DFT results

At the rVV10 level, Sn2S3Te [P3m1] shows a mean atomic volume of 25.9 A^3/atom. According to HSE06, cubic MoMgBa2O6 [Fm-3m] has a mean atomic volume of 13.2 A^3/atom. At the HSE06 level, Ba3Lu2O7 [I4/mmm] (at 6 GPa) shows a mean atomic volume of 16.0 A^3/atom. At the PBEsol level, orthorhombic NbTa2N3 [Ima2] shows a mean atomic volume of 11.2 A^3/atom. At the r2SCAN level, tetragonal Hg4MgSTe4 [I-4m2] (-1.5% biaxial strain in the (001) plane) shows a mean atomic volume of 32.8 A^3/atom. At the PBEsol level, NaLiTiTeO6 [R3] shows a mean atomic volume of 11.9 A^3/atom. At the MACE-MPA-0 (machine-learned potential) level, rhombohedral NbAu3SeTe3 [R3m] shows a mean atomic volume of 30.1 A^3/atom. At the SevenNet-0 (machine-learned potential) level, hexagonal Ta2SrBa3O9 [P6_3/m] shows a mean atomic volume of 17.0 A^3/atom. Experiment gives it a volume of 16.35 Å³/atom (diffraction). At the PET-MAD-S 1.6 (machine-learned potential) level, tetragonal Cd4PbSeTe4 [I4/mmm] shows a mean atomic volume of 28.4 A^3/atom. According to r2SCAN, orthorhombic ZnPtSc [Cmcm] has a mean atomic volume of 17.1 A^3/atom. According to MS-B86bl, tetragonal Cu4Ni [I4/m] has a mean atomic volume of 11.2 A^3/atom. According to rMS-RPBEl, hexagonal Nb3N [P-6m2] has a mean atomic volume of 14.9 A^3/atom. At the EAM (force field) level, triclinic Mo5Ta [P-1] shows a mean atomic volume of 15.9 A^3/atom. According to r2SCAN, Be2PN3 [Cmc21] (-0.75% uniaxial strain along [001]) has a mean atomic volume of 7.8 A^3/atom. According to r²SCAN+rVV10, Y2Ni2Ga [Immm] (-1.5% biaxial strain in the (001) plane) has a mean atomic volume of 17.9 A^3/atom. At the PET-OMAD-S (machine-learned potential) level, tetragonal MgKRbH4 [I4mm] (at 5 GPa) shows a mean atomic volume of 13.7 A^3/atom.